First-principles data

## CrMoN2 (R-3m, No. 166)
MACE-MPA-0 (machine-learned potential) results
remark: not the ground state; doubtful: it relaxed to a cell whose proportions differ from the given one's by over 8%
elastic constant C44: 120.5 GPa
Hill-averaged Poisson ratio: 0.324
longitudinal wave velocity of the polycrystalline aggregate: 6.668 km/s
polycrystalline transverse sound velocity: 3.405 km/s
θD from elastic constants: 533.9 K

## NiO (R-3m, No. 166)
LDA results
elastic constant C44: 109.6 GPa
maximum atom-resolved spin moment: 1.199 Bohr magnetons
Hill-averaged Poisson ratio: 0.364
longitudinal wave velocity of the polycrystalline aggregate: 6.922 km/s
polycrystalline transverse sound velocity: 3.200 km/s
θD from elastic constants: 528.0 K
experiment: ordered moment = 2 μB (rhombohedral, for Ni, neutron diffraction), Poisson's ratio = 0.28 (single crystal, 298 K, Voigt-Reuss-Hill average of measured pseudocubic elastic constants), longitudinal speed of sound = 6.58 km/s (trigonal, single crystal, 296 K, Hill average from single-crystal constants, ultrasonic pulse), transverse speed of sound = 3.651 km/s (trigonal, single crystal, 296 K, Hill average from single-crystal constants, ultrasonic pulse), Debye temperature = 579.2 K (trigonal, single crystal, 296 K, from elastic constants, ultrasonic pulse)